Simulation summary

Formula	Symmetry	Case	measured	Functional	Result
rock-salt LiBr	Fm-3m	-	bulk modulus = 23.8 GPa (NaCl structure, 298 K, adiabatic)	optB88-vdW	K0 28 GPa
wulfenite (lead molybdenum oxide)	I41/a, no. 88	geometry optimized with r2SCAN	-	G₀W₀@r²SCAN	calculated Eg 4.37 eV
CrB-type scandium monosilicide	-	-	a = 3.988, b = 9.882, c = 3.659 Å (powder, experimental cell quoted from ICSD 42946, on the paper's own axes)	r2SCAN meta-GGA	a-axis length 3.992 angstrom; b lattice parameter 9.892 angstrom; cell parameter along the c axis 3.663 angstrom
hexagonal Mn5Si3	-	-	formation enthalpy = -200.83 kJ/mol (298 K)	LAK	ΔEf -0.24 eV atom⁻¹
SeCl4	C2/c	-	volume = 27.18 Å³/atom (diffraction)	BEEF-vdW	volume per atom 30.4 Å3/atom
Mn7SiO12	I41/acd, no. 142	-	formation enthalpy = -4260 kJ/mol (braunite, 298.15 K)	BLYP	ΔEf -1.92 eV atom⁻¹
ferroelectric lithium metatantalate	R3c, no. 161	-	Debye temperature = 452 K (single crystal, diffraction)	B3LYP	Debye temp. 524 K
413 MAX phase AlTi4N3	-	-	-	OFR2	elastic tensor component C33 392 GPa; elastic tensor component C44 169 GPa; elastic tensor component C66 162 GPa